Computed values

When monoclinic C7H5BrO2 (P2_1/c, no. 14) is calculated with HSE06 hybrid DFT, the calculated smallest valence-to-conduction band separation at the same k-point is 3.26 eV and the calculated band gap with SOC is 3.19 eV. We ran HSE06 hybrid DFT on BaYBO4 (P21/m) and found that its calculated smallest valence-to-conduction band separation at the same k-point is 6.28 eV and its calculated band gap with SOC is 6.21 eV. When orthorhombic Zr2NpCaO8 (Cmmm, no. 65) is calculated with HSE06 hybrid DFT, the calculated smallest valence-to-conduction band separation at the same k-point is 3.66 eV. We ran r2SCAN+U on monoclinic PuKRb2Br6 (P2_1/c, no. 14) and found that its calculated smallest valence-to-conduction band separation at the same k-point is 2.03 eV and its calculated band gap with SOC is 1.78 eV. When monoclinic Na2H2Se (C2/c, no. 15) is calculated with HSE06 hybrid DFT, the calculated smallest valence-to-conduction band separation at the same k-point is 4.31 eV and the calculated band gap with SOC is 4.12 eV. When monoclinic FeNaRbBr4 (P2_1, no. 4) is calculated with HSE06 hybrid DFT, the calculated smallest valence-to-conduction band separation at the same k-point is 3.65 eV. When triclinic Mn4HgS8 (P-1, no. 2) is calculated with HSE06 hybrid DFT, the calculated smallest valence-to-conduction band separation at the same k-point is 0.97 eV. When monoclinic BaPTe3 (P2_1/c, no. 14) is calculated with HSE06 hybrid DFT, the calculated smallest valence-to-conduction band separation at the same k-point is 1.92 eV, the calculated band gap with SOC is 1.72 eV and the calculated direct band gap with SOC is 1.86 eV. When C12H11Br4NO2 (P21) is calculated with r2SCAN+rVV10, the calculated smallest valence-to-conduction band separation at the same k-point is 3.95 eV. When tetragonal Cr4AlPdS8 (I-4m2, no. 119) is calculated with HSE06 hybrid DFT, the calculated smallest valence-to-conduction band separation at the same k-point is 1.38 eV. When tetragonal ZnGeN2 (I-42d, no. 122) is calculated with GW (G0W0@r2SCAN), the calculated smallest valence-to-conduction band separation at the same k-point is 3.22 eV, the QP weight at the VBM is 0.78, the QP weight at the CBM is 0.82, the calculated band gap with SOC is 3.21 eV and the calculated direct band gap with SOC is 3.21 eV. When ZnGeN2 (Pna21) is measured, the band gap is 3.2 eV (powder, diffuse reflectance at room temperature) and the band gap is 3.2 eV. We ran r2SCAN+rVV10 on C4H5FO2 (P21/c) and found that its calculated smallest valence-to-conduction band separation at the same k-point is 3.79 eV. We ran HSE06 hybrid DFT on triclinic InMnF4 (P-1, no. 2) and found that its calculated smallest valence-to-conduction band separation at the same k-point is 3.23 eV. We ran HSE06 hybrid DFT on trigonal Pd2AgSe3 (P-3m1, no. 164) and found that its calculated smallest valence-to-conduction band separation at the same k-point is 0.39 eV, its calculated band gap with SOC is 0.17 eV and its calculated direct band gap with SOC is 0.38 eV. We ran HSE06 hybrid DFT on B2 CsBr and found that its calculated smallest valence-to-conduction band separation at the same k-point is 5.78 eV, its calculated band gap with SOC is 5.58 eV and its calculated direct band gap with SOC is 5.58 eV. In the lab, it shows a band gap of 7.3 eV and a band gap of 7.3 eV. We ran HSE06 hybrid DFT on MnTi3O8 (P63mc) and found that its calculated smallest valence-to-conduction band separation at the same k-point is 3.57 eV. When hexagonal GdS3H3 (P6_3/m, no. 176) is calculated with HSE06 hybrid DFT, the calculated smallest valence-to-conduction band separation at the same k-point is 3.00 eV. When monoclinic TaMn2Na3Se6 (C2/m, no. 12) is calculated with HSE06 hybrid DFT, the calculated smallest valence-to-conduction band separation at the same k-point is 1.15 eV and the calculated band gap with SOC is 1.09 eV. When trigonal ZnHgBaF6 (P312, no. 149) is calculated with HSE06 hybrid DFT, the calculated smallest valence-to-conduction band separation at the same k-point is 5.10 eV, the calculated band gap with SOC is 4.87 eV and the calculated direct band gap with SOC is 4.97 eV. We ran HSE06 hybrid DFT on monoclinic Rb4Sb2S5 (Cm, no. 8) and found that its calculated smallest valence-to-conduction band separation at the same k-point is 3.09 eV, its calculated band gap with SOC is 2.97 eV and its calculated direct band gap with SOC is 3.06 eV. When monoclinic MoVO5 (Cm, no. 8) is calculated with GW (G0W0@r2SCAN), the calculated smallest valence-to-conduction band separation at the same k-point is 1.35 eV, the calculated band gap with SOC is 1.25 eV, the QP weight at the VBM is 0.65 and the QP weight at the CBM is 0.70. In experiments on MoVO5 (P4/n), the optical gap is 0.9 eV (direct allowed extrapolation, lower of two edges, photoacoustic spectroscopy) and the optical gap is 0.9 eV (direct allowed plot, lower of two edges, photoacoustic spectroscopy). When monoclinic C4H4CuN2O4Re (P2_1/c, no. 14) is calculated with HSE06 hybrid DFT, the calculated smallest valence-to-conduction band separation at the same k-point is 2.30 eV, the calculated band gap with SOC is 2.28 eV and the calculated direct band gap with SOC is 2.28 eV. When orthorhombic TiCs2O3 (Cmcm, no. 63) is calculated with HSE06 hybrid DFT, the calculated smallest valence-to-conduction band separation at the same k-point is 5.14 eV and the calculated band gap with SOC is 5.10 eV. We ran HSE06 hybrid DFT on monoclinic Sc2YTl3Te6 (C2/m, no. 12) and found that its calculated smallest valence-to-conduction band separation at the same k-point is 1.20 eV, its calculated band gap with SOC is 0.55 eV and its calculated direct band gap with SOC is 0.94 eV.